Calculations on WCoGe (P-62m) (no spin) with DFT (PBE) yield a volume of 13.6 Å^3/atom.

Calculations on WMoCaSrO8 (I-4) ((001)-plane biaxial strain: +1%) with DFT (PBE) yield a volume of 14.6 Å^3/atom.

With MEAM (force field), we obtain for Pt2Mo (Immm) a volume of 14.9 Å^3/atom. As measured, it has a volume of 14.77 Å³/atom (diffraction).

With DFT (PBEsol), we obtain for ZnCa2O2Cl2 (I4/mmm) (external pressure of 10 GPa) a volume of 14.4 Å^3/atom.

With DFT (PBEsol), we obtain for HfZrO4 (HZO) (C2/m) a volume of 14.0 Å^3/atom.

Calculations on Nb3AsP2 (Cm) (Cm ordering, 25% unlike pairs) with DFT (PBEsol) yield a volume of 16.1 Å^3/atom.

Calculations on 21R-silicon carbide with DFT (PBE) yield a volume of 10.7 Å^3/atom. When SiC (P3m1) is measured, the volume is 10.34 Å³/atom (diffraction).

Calculations on rhombohedral lanthanum aluminate (R-3c) with DFT (PBE) yield a volume of 11.2 Å^3/atom. Experiment gives it a volume of 10.85 Å³/atom (diffraction).

Calculations on CuPtCo (I4mm) with PET-OMat-S (machine-learned potential) yield a volume of 13.0 Å^3/atom.

With PET-OMAD-S (machine-learned potential), we obtain for t-tellurium (+2.25% uniaxial deformation along [1-100]) a volume of 31.9 Å^3/atom. As measured, unstrained Te (P3221) has a volume of 33.77 Å³/atom (diffraction).

With DFT (PBEsol), we obtain for HfAl2CaO6 (Imm2) (external pressure of 9 GPa) a volume of 9.5 Å^3/atom.

Calculations on CoFeLa4O8 (Cmmm) with PBE+U yield a volume of 13.9 Å^3/atom.

Calculations on Co8MoNb2Ti (P-4m2) ((100)-plane biaxial strain: +2%) with PET-OMat-S (machine-learned potential) yield a volume of 12.7 Å^3/atom.

Calculations on Al4GaP3As2 (Imm2) ((001)-plane biaxial strain: +1%) with GFN1-xTB (tight binding) yield a volume of 21.9 Å^3/atom.

With DFT-LDA, we obtain for Mo2Se3Te (P3m1) a volume of 20.7 Å^3/atom.

With PET-MAD-S 1.6 (machine-learned potential), we obtain for TiTaC2 (Pmmn) a volume of 10.7 Å^3/atom.

With DFT-LDA, we obtain for SbSe2 (C2/c) (remark: doubtful: it relaxed to a cell whose proportions differ from the given one's by over 8%) a volume of 26.0 Å^3/atom.

Calculations on MoTi (Cmmm) ((001)-plane biaxial strain: +0.5%) with EAM (force field) (remark: doubtful: it relaxed to a cell whose proportions differ from the given one's by over 8%) yield a volume of 16.6 Å^3/atom.

Calculations on Fe2PtNi (Pmmm) with EAM (force field) yield a volume of 11.8 Å^3/atom.

Calculations on In4GaP2Sb3 (R3m) (+0.8% uniaxial strain along [0001]) with DFT (PBE) yield a volume of 31.2 Å^3/atom.

With SevenNet-l3i5+D3(BJ) (machine-learned potential), we obtain for Al2GaSb3 (Cc) a volume of 28.8 Å^3/atom.

Calculations on MoHfCN (P3m1) with DFT (PBEsol) yield a volume of 10.7 Å^3/atom.

With DFT-LDA, we obtain for Ga3InSe3S (P3m1) (+1% uniaxial deformation along [0001]) a volume of 24.1 Å^3/atom.

With DFT (PBEsol), we obtain for MnBaSb2 (I4/mmm) (-0.75% uniaxial deformation along [001]) a volume of 28.7 Å^3/atom. When unstrained MnBaSb2 (I4/mmm) is measured, the volume is 31.22 Å³/atom (diffraction).